DFT-HSE06 run on TiTaW (P3m1) finished: mean density of states in a window of roughly ±0.4 eV centred on E_F = 0.762 states/eV per atom
PBEsol+D3 run on RbCaCl3 (11-20) surface (R3c), slab thickness = 11.3 Å (remark: doubtful: it includes the strain energy of another functional's geometry) finished: specific surface energy = 0.45 J/m2
DFT-r2SCAN run on Pt3Cu2Al10 (C2/m), neutral aluminum-site vacancy (V_Al) (site 2 of 5), 45 atoms per supercell, pure elements as reference finished: formation energy E_f = 2.31 eV
DFT-PBEsol run on RhSn4 (Ccce) finished: mean density of states in a window of roughly ±0.2 eV centred on E_F = 0.394 states/eV per atom, Voigt–Reuss–Hill shear modulus = 32.64 GPa, E_VRH = 85.87 GPa, VRH Poisson's ratio = 0.315, polycrystalline P-wave velocity = 3.786 km/s, polycrystalline transverse sound velocity = 1.966 km/s
BEEF-vdW run on elpasolite K2NaCrF6, tin replacing chromium (Sn_Cr), on 1 of 4 sublattice sites finished: net spin magnetisation per cell = 10 Bohr magnetons, largest on-site spin moment = 2.801 Bohr magnetons
PBEsol+DMFT run on eta-carbide-type Ti4Ni2O, copper replacing nickel (Cu_Ni), on 1 of 8 sublattice sites finished: highest long-lived on-site d-electron moment in the paramagnetic (PM) phase = 0.386 Bohr magnetons, largest unscreened (instantaneous) d-shell local moment = 1.663 Bohr magnetons
DFT-PBEsol run on purple gold (AuAl2) finished: mean density of states in a window of roughly ±0.2 eV centred on E_F = 0.305 states/eV per atom, mean carrier speed at the Fermi energy = 10.91 10⁵ m/s
PET-OMat-S (machine-learned potential) run on PtAu5Cu6 (Immm) finished: ΔE_f = -0.09 eV/atom
DFT-HSE06 run on Fr2NbSeBr5 (100) surface (I4mm), slab thickness = 3.8 Å finished: specific surface energy = 0.09 J/m2
HSE12+SOC run on VIr5 (100) surface (Cmmm), slab thickness = 3.8 Å finished: calculated E_gap = 0.00 eV
rev-vdW-DF2 run on GeBi2Te4 (Cm) finished: average volume per atom = 33.2 Å³ per atom [experiment: GeBi2Te4 (R-3m): volume 29.61 Å³/atom (diffraction)]
DFT-r2SCAN run on Cs2CuBrCl6 (I4/mmm) finished: calculated E_gap = 0.77 eV